First-principles data

Sr3H2(BH4)2F2 (P21/c); r²SCAN; theoretical band gap E_g 3.64 eV
cesium tetrachloropalladate(II) (#123); HSE; theoretical band gap E_g 3.36 eV
Rb4SnO4 (#2); HSE; theoretical band gap E_g 3.80 eV
molybdenum(VI) oxide (#161); HSE; theoretical band gap E_g 3.82 eV [experimental value: MoO3 (α): band gap = 3.0 eV (approximate, reported values vary from 2.7 to 3.2 eV)]
lanthanum aluminum germanide (#109); GGA-PBE; theoretical band gap E_g 0.00 eV [experimental value: band gap = 0 eV (body-centred tetragonal, LaPtSi type, metallic, no gap)]
SmPd2Au3 (C2221); r²SCAN (remark: 4f levels left out); theoretical band gap E_g 0.00 eV
NaBrO3 (P213); HSE; theoretical band gap E_g 6.35 eV [experimental value: optical gap = 4.85 eV (single crystal, fundamental absorption, indirect transitions, optical absorption)]
LaAu (#225); GGA-PBE; theoretical band gap E_g 0.00 eV
LaNi2As2 (#129); r²SCAN; theoretical band gap E_g 0.00 eV
bismuth oxyselenide (#139); HSE; theoretical band gap E_g 1.14 eV
La2Rh2Al (#15); GGA-PBEsol; theoretical band gap E_g 0.00 eV
Ba2H2Te (P-3m1); HSE; theoretical band gap E_g 2.62 eV
HfSiS (#129); r²SCAN; theoretical band gap E_g 0.00 eV [experimental value: band gap = 0 eV (PbFCl-type tetragonal, metallic, no gap)]
BaCuN (#63); HSE; theoretical band gap E_g 0.34 eV
HfGeAs (#129); GGA-PBEsol; theoretical band gap E_g 0.00 eV
scandium aluminate perovskite (#62); evGW0; theoretical band gap E_g 8.18 eV
KVO3·H2O (#62); DD-r2SCANH; theoretical band gap E_g 6.59 eV
Ti4Ni2Cu2Hg3 (I4/mmm); r²SCAN; theoretical band gap E_g 0.00 eV
Cs2ZnS2 (#72); r2SCAN+rVV10; theoretical band gap E_g 3.22 eV
NiCu2Zn (#123); r²SCAN; theoretical band gap E_g 0.00 eV
LaTeI (#14); HSE; theoretical band gap E_g 2.35 eV
Cu2ZrGeS4 (#6); GGA-PBE; theoretical band gap E_g 0.33 eV
RuSi4P4 (#1), start: r²SCAN; GW (G₀W₀@r2SCAN); theoretical band gap E_g 1.97 eV [experimental value: optical gap = 1.9 eV (at an unstated temperature, by diffuse reflectance)]
KAs4O6Cl (#191); DD-r2SCANH with spin-orbit coupling; theoretical band gap E_g 5.80 eV
AcPt (#225); GGA-PBE; theoretical band gap E_g 0.00 eV
Na4Y3InO8 (#5); r²SCAN; theoretical band gap E_g 4.06 eV
In3SnBr5 (#11); TASK; theoretical band gap E_g 2.03 eV
BiSbBr6 (#149); DD-r2SCANH with spin-orbit coupling; theoretical band gap E_g 2.68 eV
Y(TeO3)F (#11); r2SCAN+rVV10; theoretical band gap E_g 3.46 eV
Li2PdCl6 (R-3); HSE; theoretical band gap E_g 2.55 eV
PbI2 (P4/nmm); HSE; theoretical band gap E_g 2.33 eV [experimental value: PbI2 (P-3m1): band gap = 2.3 eV]
LiLaSn (F-43m); GGA-PBE; theoretical band gap E_g 0.53 eV